Calculations on CdZn3O4 (space group Pm) (-1% uniaxial strain along [010]) with HSE06@PBE yield a calculated band gap of 1.94 eV. As measured, CdZn3O4 (alloy, P63mc) has a band gap of 2.46 eV (film, near-band-edge luminescence).
With revTPSS, we obtain for MnFe2Ni9 (space group P-3m1, trigonal) a magnetic moment of 1.24 μB per atom.
Calculations on SnGe2C2 (space group R3m, rhombohedral) with GGA-PBE yield a density of 6.041 g/cm³, a mean distance to the nearest neighbour of 2.140 Å, a lattice constant a of 3.099 Å, a lattice constant c of 57.10 Å and a mean distance from the C site to its 4 nearest neighbours of 1.902 Å.
Calculations on ZnSiN2 (space group P3m1, trigonal) with GGA-PBE yield a hole mass (harmonic mean over directions) of 0.576 m_e, a shear modulus (Hill average) of 91.44 GPa, a Young's modulus (Hill average) of 231.9 GPa, an elastic constant C11 of 299.4 GPa and an elastic constant C12 of 113.2 GPa.
Calculations on ordered Mg0.25Cd0.75Te (space group P3m1, trigonal) (uniaxial strain ε = +1% along [11-20]) with GGA-PBE yield an energy relative to the unstrained cell of 0.362 meV/atom and a uniaxial stress, positive in tension of 0.360 GPa.
With GGA-PBEsol, we obtain for YInN2 (space group P4/mmm) an energy relative to the Cmmm order of 35.18 meV/atom.
Calculations on YMoSi (space group P4/nmm, tetragonal) with r²SCAN yield a density of states within about 0.2 eV of the Fermi level of 0.756 states/eV per atom.
Calculations on In2AlAs2Sb (space group P3m1) (-2.4% biaxial strain in the (0001) plane, other dimensions held) with r²SCAN yield an energy relative to the unstrained cell of 14.61 meV/atom and a mean in-plane stress, positive in tension of -3.568 GPa.